crystal, symmetry, system, theory, computed VBM–CBM gap [eV], measured
ferroelectric LiTaO3, "R3c, no. 161", "(0001) biaxial strain, ε = +3%", HSE06, 5.20, unstrained LiTaO3 (R3c): band gap 4.5 eV (UV absorption edge)
MgZnO2, R3m, -, HSE06, 3.18, Mg0.5Zn0.5O (alloy): band gap 4.5 eV (film)
orthorhombic Ti3GeO8, "Pmmm, no. 47", -, SOGGA11-X, 5.25, -
monoclinic AgSeO3, "P21/m, no. 11", "(001) biaxial strain, ε = +4.5%", HISS, 3.12, -
tetragonal Cs2AgF5, "P4/mmm, no. 123", -, rVV10, 0.00, -
wurtzite ZnTe, -, "+5.4% shear, axes [1-100] and [11-20]", DD-r²SCANH, 2.31, "ZnTe (P63mc): band gap 2.3 eV (nanostructure, micro-photoluminescence of single nanowires at room temperature)"
trigonal Nb2V2CN3, "P3m1, no. 156", -, optPBE-vdW, 0.00, -
Cu2AlBS4, I-4, +0.8% biaxial strain in the (001) plane, HSE06, 2.98, -
monoclinic CaGaAlSe2S2, "P21, no. 4", "+1.6% (010) biaxial strain, out-of-plane dimension fixed", LDA, 1.11, -
rhombohedral AcRhH6, "R-3m, no. 166", "(0001) biaxial strain, ε = -3%", WC, 2.05, -
HgAl2Te4, P-42m, -, HSE06, 1.53, -
tetragonal Ba4Si3O10, "I4/mmm, no. 139", -, HSE06, 4.01, -
WMoSSe3, P3m1, -, HSE06+D3(BJ), 1.10, -
trigonal CsNaZn2P2, "P-3m1, no. 164", -, HSE06, 1.34, -
MgZnSi, P-62m, -, r²SCAN-L, 0.00, -
RbAlBr5Cl, P1, -, HSE06, 3.40, -